First-principles data

Within PET-MAD-S 1.6 (machine-learned potential), the Sn_Ga defect (next to 3 N) in GaAlNAs in Cm (substituted fraction x = 1/9) is found to have a ΔE_sub of 1.1 eV.

Within PBEsol, a neutral Cd vacancy (site 3 of 3) in Cd3HgZn2Te6 in P3m1 (36-atom cell, from the pure elements) (remark: doubtful) is found to have a defect formation enthalpy ΔHf of 2.0 eV.

Pb substituting for Sb (site 2 of 2) in a sheet of InSbSe (1 in 12) was studied in r²SCAN (remark: doubtful), where its electron affinity χ equals 4.8 eV.

Within r²SCAN, a (110)-oriented VGeO₄ surface in I4₁md (6.6 Å slab) is found to have a total magnetic moment per atom of 0.2 μB/atom.

Within PBEsol+DMFT, the neutral Fe_Zn defect in TiFe₄Zn in F4̄3m (24-atom supercell) is found to have a maximum long-time d-shell magnetic moment in the paramagnetic phase of 2.465 μ_B and a largest instantaneous d-shell magnetic moment of 2.733 μ_B.

The Li_Cu defect (4-fold site) in La₂PdCu₃As₄ in C222 (substituted fraction x = 1/9) was studied in PET-OMAD-S (machine-learned potential), where its ΔE_sub equals -1.2 eV.

Within r2SCAN+D4, Ba₈CuGa₂ in C2/m (remark: doubtful: it includes the strain energy of another functional's geometry) is found to have a ΔHf of -0.1 eV/atom.

Within PBEsol, a (100)-oriented RbLiO surface in Pnma (9.7 Å slab) is found to have an ionization potential of 2.4 eV.

Ba2Ag3HgGa6 in P-6m2 was studied in PET-MAD-S 1.6 (machine-learned potential), where its mean atomic volume equals 22 Å³/atom.

Ca2RuGa in R3m was studied in PBEsol, where its DOS within ~0.4 eV of EF equals 0.672 states/eV per atom.

Within PBEsol, Ca3Pd2Au7 in C2/m (remark: doubtful: it relaxed to a cell whose proportions differ from the given one's by over 8%) is found to have a bulk modulus B0 of 112 GPa.

The Sn_Mg defect in ordered Mg₀.₅Zn₀.₅La₂ in P4/mmm (substituted fraction x = 1/4) was studied in PET-OMat-S (machine-learned potential), where its ΔE_sub equals -1.4 eV.

Within vdW-DF2, W₂AgCuAl₈ in P312 is found to have a DOS within ~0.4 eV of EF of 0.502 states/eV per atom.

Within LDA, a (112̄0)-oriented BeZn₂SeTe₂ surface in P3m1 (6.1 Å slab) is found to have an electron affinity χ of 3.8 eV.

Within OFR2, the neutral Bᵢ defect in ScAl₂B₃N₆ in Cm (36-atom supercell, referenced to the pure elements) (remark: doubtful: it includes the strain energy of another functional's geometry) is found to have a defect formation enthalpy ΔHf of 1.2 eV.

a (001)-oriented LaRuSn surface in C2/m (9.9 Å slab) was studied in r²SCAN, where its vacuum work function equals 2.8 eV.

The neutral V_Ti defect in Ti₂Ir₂Sn in P4/mbm (30-atom supercell, referenced to the pure elements) was studied in r2SCAN+SOC (remark: doubtful: it includes the strain energy of another functional's geometry), where its defect formation enthalpy ΔHf equals 3.9 eV.

Within HSE12s, the (110) surface of BaMgGe in P213 (10.2 Å film) is found to have an electron affinity χ of 2.0 eV.

An ultrathin sheet of MgPt₃O₈ in R3̄m (number of layers: 1) was studied in MS0 (remark: doubtful: it includes the strain energy of another functional's geometry), where its ΔHf equals -0.8 eV/atom.

Within GAM, the (110) surface of PdNi2Zn3 in P4/mmm (3.9 Å film) (remark: doubtful) is found to have a DOS within ~0.2 eV of EF of 0.482 states/eV per atom.

Within PBEsol+SOC, a neutral Co-on-Gd antisite in Gd3CoAlS7 in P63 (24-atom cell) (remark: doubtful) is found to have a net spin magnetic moment per cell of 36.76 μ_B, a highest spin magnetic moment among all atomic sites of 6.731 μ_B and a maximum magnitude of the site-projected orbital moment of 0.089 μ_B.

monoclinic zinc tungstate was studied in HLE16, where its computed width of the largest electronic gap close to EF equals 2.995 eV and its computed E_LUMO − E_HOMO equals 2.995 eV.

Within PBEsol, the neutral V_Al defect (next to 4 As) in Al₃As₂Sb in P6₃mc (48-atom supercell) (remark: doubtful: the moment doesn't fit the electron count, so bands are partly filled on this k-mesh) is found to have a computed width of the largest electronic gap close to EF of 0.505 eV and a computed E_LUMO − E_HOMO of 0.000 eV.

Within MACE-MPA-0 (machine-learned potential), Nb3WMo2 in Cmmm is found to have a bulk modulus B0 of 256 GPa.

Within HSE06, Ti₅Ru in P6₃/mmc (remark: doubtful: it includes the strain energy of another functional's geometry) is found to have a ΔHf of -0.2 eV/atom.

VAu₇Cu₈ in I4/mmm (middle dopant–dopant configuration) was studied in HSE06 (remark: doubtful), where its net spin magnetic moment per cell equals 6.368 μ_B.

Within LDA, a (112̄0)-oriented MgHfAs₂ surface in R3̄m (9.5 Å slab) is found to have a DOS within ~0.2 eV of EF of 0.321 states/eV per atom.

ordered GaP₀.₆As₀.₄ in Imm2 was studied in HISS, where its computed band-gap energy equals 2.3 eV. Experiment gives GaP0.6As0.4 (alloy, F-43m) a band gap of 2.1 eV (300 K).

The As_S defect (site 3 of 4) in NbS₂ (niobium disulfide) in P6̄m2 (substituted fraction x = 1/24) was studied in r2SCAN+D3(BJ), where its DOS within ~0.4 eV of EF equals 0.699 states/eV per atom.

Within PBEsol, a (101̄0)-oriented MoNiAs surface in P6̄2m (5.2 Å slab) is found to have a vacuum work function of 4.3 eV.

Within r²SCAN, the S_O defect in Zr₃NbO in Pm3̄m (substituted fraction x = 1/8) is found to have a DOS within ~0.4 eV of EF of 0.750 states/eV per atom.

Within r2SCAN+D3(BJ)+SOC, a (010)-oriented Ge₂Si₅C surface in Cm (3.7 Å slab) is found to have an ionization potential of 4.9 eV.